Compound; Space group; Case; expt.; Method; Remark; Result
CuBi2; I4/mcm; (101) surface, 8.8 Å film; -; GGA-PBEsol; -; work function 4.10 eV
MoNTi; I4_1md; -; -; SCAN; -; density of states within about 0.2 eV of the Fermi energy 0.772 states/eV per atom
HfN4NbTi2; P3m1; point defect Bi_Ti (site 1 of 2), 1-in-8 replacement; -; GGA-PBEsol; doubtful: it includes the strain energy of another functional's geometry; energy of substitution 9.10 eV
AlN3Sc2; -; (10-10)-oriented slab, ~8 Å thick ({211} of the parent cubic lattice), outermost Sc replaced by Lu; -; GGA-PBE; -; theoretical lowest direct bandgap 0.535 eV
S2Se4Sn3; Cm; 2D sheet, 1-layer; -; SevenNet-0+D3(BJ) (machine-learned potential); -; formation enthalpy -0.37 eV/atom
schiavinatoite (BNbO4); -; (110) facet, t_film = 4.4 Å; -; PBE0@PBE; -; theoretical E_gap 5.17 eV
dicopper antimonide (Cu2Sb); -; (001)-oriented slab, thickness ~12 Å, Pb replacing the outermost Sb atoms; -; GGA-PBE; -; "average nearest-neighbor distance ⟨dNN⟩ 2.621 Å; thickness between the outermost atoms 10.65 Å; distance from a substituent to the closest unsubstituted atom of the slab 2.944 Å"
Zr2TiNiSi4; Pm; Ga substituting for Si (10-fold site), 6.25% Ga; -; GGA-PBE; -; density of states within about 0.4 eV of the Fermi energy 0.527 states/eV per atom
ordered Cs0.5K0.5Cl0.5I0.5; P4/mmm; -; -; HSE03; -; theoretical E_gap 4.81 eV
ordered Ge0.25Si0.75; Amm2; point defect Sb_Ge, (11-20)-oriented, in-plane biaxial strain of +0.75%, 1 of 8 sites doped; -; revTPSS; doubtful: it includes the strain energy of another functional's geometry; energy of substitution 0.99 eV
SeTeW; P-3m1; 2D sheet, 2-layer; -; r2SCAN+D3(BJ); -; theoretical lowest direct bandgap 0.831 eV
Hg3Zn2CdS3Se3; P31m; (10-10) surface, 6.2 Å film; -; LDA; -; electron affinity 4.03 eV
Au4Ti(110) slab; I4/m; t_film = 9.1 Å; -; LDA; doubtful: it includes the strain energy of another functional's geometry; specific surface energy 1.72 J m-2
TlGaSeTe; R3m; sheet, 1 layer; -; r2SCAN+D3(BJ); -; "average nearest-neighbor distance ⟨dNN⟩ 2.657 Å; thickness between the outermost atoms 5.214 Å; cell parameter a 4.085 Å"
Ga3As2Sb; I-4m2; (100) surface, 8.2 Å film; -; GGA-PBEsol; -; valence band maximum below the vacuum level 4.66 eV
beta-molybdenum disilicide(0001) slab; -; t_film = 11.0 Å; MoSi2 (I4/mmm): work function 4.73 eV; HSE; -; work function 3.97 eV
ordered Sc0.5In0.5N; R-3m; point defect Mg_In, +1.6% biaxial strain in the (0001) plane (cubic {111}), 1 in 7 substituted; -; r²SCAN; -; "theoretical max. energy gap near EF 2.369 eV; theoretical highest occupied to lowest unoccupied eigenvalue gap 0.000 eV"
ordered Hf0.75Ti0.25C; Pm-3m; point defect N_C (next to 4 Hf and 2 Ti), 1-in-16 replacement; -; r²SCAN; -; density of states within about 0.4 eV of the Fermi energy 0.137 states/eV per atom
FeS2Se2Ti2(001) slab; C2/m; t_film = 5.2 Å; -; MACE-MPA-0 (machine-learned potential); -; specific surface energy 0.98 J m-2
BaO6SbTa; P312; neutral point defect V_O, 27-atom host supercell, chemical potentials taken from the elemental phases; -; MACE-MPA-0 (machine-learned potential); -; defect formation enthalpy ΔHf 3.63 eV
ordered W0.25Mo0.75Se0.25Te1.75; Pm; -; -; PBE+D3(BJ); -; formation enthalpy -0.25 eV/atom
zinc blende gallium phosphide; -; -; volume 20.24 Å³/atom (diffraction); optB88-vdW; -; cell volume per atom 21.1 A^3/atom
SnHgSeTe; Pm; Al substituting for Hg (next to 1 Se and 5 Te), under -1.6% of biaxial strain in the (100) plane ({100} on the underlying tetragonal axes), 1 in 8; -; rVV10; -; energy of substitution -0.81 eV
W2MoReS8; Pmm2; neutral W vacancy (site 2 of 2), 24-atom cell; -; PBE+D3(BJ); doubtful: the cells may differ in a second way, such as a distortion that only some of them made, so their differences needn't come from the stated change; max. displacement of host atoms 0.174 Å